Crystal, Space group, System, Theory, Remark, Result, experiment
ordered Hf0.5Zr0.5O2, "Cmmm, no. 65", "+1.5% biaxial strain in (001), no Poisson relaxation", DFT (PBE), doubtful, mean electron mass 0.85 m_e, -
MoS2, -, "ultrathin sheet, under an in-plane biaxial strain of +1.2%", RPBE, without LO-TO splitting, top optical phonon 443 cm-1, -
ordered PbS0.5Se0.5, "R-3m, no. 166", -, DFT (PBE), -, volume 29 Å³/atom, -
Bi2FeAlO6, R3, +1% biaxial strain in the (0001) plane, DFT (r2SCAN), not the ground state, net moment 0.5 μB/atom, -
NiTi2, "Fm-3m, no. 225", with the lattice vectors of NiCu2, DFT (PBE), without LO-TO splitting, top optical phonon 322 cm-1, -
In3GaSe4, Cm, -, PBE+D3, -, mean electron mass 0.07 m_e, -
ordered Si2.5Ge0.5P4, "Cc, no. 9", -, DFT (PBEsol), -, volume 20 Å³/atom, -
hexagonal CdTe, -, -, DFT (r2SCAN), without LO-TO splitting, top optical phonon 142 cm-1, CdTe (F-43m): highest zone-centre phonon 141 cm⁻¹ (Raman scattering)